First-principles data

K2Zr2O5 (space group C2/m)
functional: PBEsol
median energy of the optical transitions: 8.334 eV

Lu2Sr3O5Te (space group P4/mmm)
functional: SCAN
remark: doubtful: it includes the strain energy of another functional's geometry
formation energy: -3.18 eV/atom

CrCo (space group Pnma), at 5 GPa
functional: PBEsol
density of states within about 0.2 eV of the Fermi level: 1.138 states/eV per atom

Ga4Al3NAs6 (space group R3m)
functional: PET-OMat-S (machine-learned potential)
shear modulus (Hill average): 29.03 GPa
Young's modulus (Hill average): 75.93 GPa
elastic constant C11: 99.06 GPa
elastic constant C12: 59.50 GPa
elastic constant C13: 32.90 GPa
elastic constant C33: 144.9 GPa

SnO (space group P63mc)
functional: r²SCAN+rVV10
volume: 18.8 Å³/atom
lab value: SnO (P4/nmm): volume = 17.48 Å³/atom (diffraction)

SnRh2Ba (space group P6_3/mmc), under biaxial strain of -3% in the (10-10) plane, other dimensions fixed
functional: PBEsol
remark: doubtful
density of states within about 0.2 eV of the Fermi level: 0.463 states/eV per atom

C16H6S6 (space group C2/c), at 1.5 GPa
functional: r²SCAN+D3(BJ)
volume: 11.6 Å³/atom
lab value: C16H6S6 (C2/c) at ambient pressure: volume = 12.73 Å³/atom (160 K, diffraction)

HgCd2MgTe4 (space group P3m1), P3m1 ordering, 40% unlike pairs
functional: r2SCAN
volume: 35.0 Å³/atom

NiCo2HfO6 (space group R3), +1.6% biaxial strain in the (0001) plane
functional: HISS
mean electron effective mass: 1.29 m_e

SnSi4C (space group P3m1), under biaxial strain of -3% in the (0001) plane, other dimensions fixed
functional: r²SCAN+rVV10
mean distance to the nearest neighbour: 2.154 Å
shortest distance from Sn to its first shell of neighbours: 2.330 Å
longest distance from Sn to its first shell of neighbours: 2.631 Å

SnPb2S2Te (space group P-3m1)
functional: PET-OMAD-S (machine-learned potential)
volume: 27.3 Å³/atom

Cr3Ru (space group Pm-3n), on the lattice of Cr3Co
functional: PBEsol
largest spin moment on one atom: 0.000 μB
Poisson's ratio (Hill average): 0.347
longitudinal speed of sound in a polycrystal: 7.911 km/s
transverse speed of sound in a polycrystal: 3.825 km/s
elastic Debye temperature: 577.0 K